Q: What does DFT-PBEsol give for Ba2Nb2O7 (C2/m, #12) (ε_[010] = +3%, uniaxial) (remark: without LO-TO splitting)?
A: The ω_max(Γ) is 881 cm^-1.

Q: What does DFT-r2SCAN give for O8TiZr3 (I-42m, #121)?
A: The E_f is -3.6 eV atom⁻¹.

Task: estimate the PET-OMat-S (machine-learned potential) result for NaLiAg2HfS4 (P-42m) (-1% biaxial strain in the (001) plane).
Answer: atomic volume 25 Å³/atom

Task: estimate the HSE06+D3(BJ) result for GaTe (R-3m, #166) (ε_[11-20] = +1.5%, uniaxial).
Answer: theoretical bandgap energy 0.4 eV
In the lab, unstrained GaTe (monoclinic layered, C2/m) shows a band gap of 1.66 eV (photoluminescence).

Q: What does DFT-PBEsol give for InGa3NAs3 (Cm)?
A: The theoretical bandgap energy is 0.0 eV.

Q: What does HSE12s give for BeLiP (R-3m, #166)?
A: The theoretical bandgap energy is 1.6 eV.

Task: estimate the r²SCAN+D3(BJ) result for Cu2GeSb2SiZr2 (P-4m2, #115).
Answer: atomic volume 18 Å³/atom

Task: estimate the PET-OMat-S (machine-learned potential) result for MoCu3 (Pm-3m) (remark: not the ground state).
Answer: E_f 0.5 eV atom⁻¹

Q: What does DFT-r2SCAN give for Si4GeSn3 (P2) (+2.4% uniaxial strain along [001], other dimensions held)?
A: The mean density of states in a window of roughly ±0.2 eV centred on EF is 0.016 states/eV per atom, the E_strain is 4.953 meV per atom and the uniaxial normal stress (compression negative) is 2.560 GPa.

Task: estimate the DFT-HSE06 result for FeNi2Cu (P4/mmm) (on the lattice of FePd2Cu).
Answer: mean density of states in a window of roughly ±0.2 eV centred on EF 0.385 states/eV per atom, spin polarization P close to the Fermi level -38.97 % and largest single-site spin moment (m_max) 3.485 μ_B

Task: estimate the DFT-r2SCAN result for Mg2SeTe (R-3m) (+1% uniaxial strain along [1-100]) (remark: without LO-TO splitting).
Answer: ω_max(Γ) 306 cm^-1

Task: estimate the HISS result for CuHfZr2 (P4/mmm, #123).
Answer: theoretical bandgap energy 0.0 eV

Task: estimate the DFT-r2SCAN result for hexagonal FeGe (P6/mmm, #191).
Answer: magnetic moment 1.1 Bohr magnetons per atom
Measurements on FeGe (B20, P213) find a saturation moment per atom of 0.5 μB (bulk, field-saturated helimagnet).

Task: estimate the PET-OMat-S (machine-learned potential) result for Ga3AlN2As2 (Fmm2).
Answer: atomic volume 17 Å³/atom

Q: What does DFT-PBEsol give for NiCu3In2 (P-3m1) (-1.2% biaxial strain in the (10-10) plane)?
A: The mean density of states in a window of roughly ±0.2 eV centred on EF is 0.328 states/eV per atom, the E_strain is 1.257 meV per atom and the mean biaxial stress (tension positive) is -0.839 GPa.

Q: What does M08-SO give for wurtzite-derived Mg2SbN3 (Cmc21)?
A: The theoretical smallest direct gap is 5.040 eV.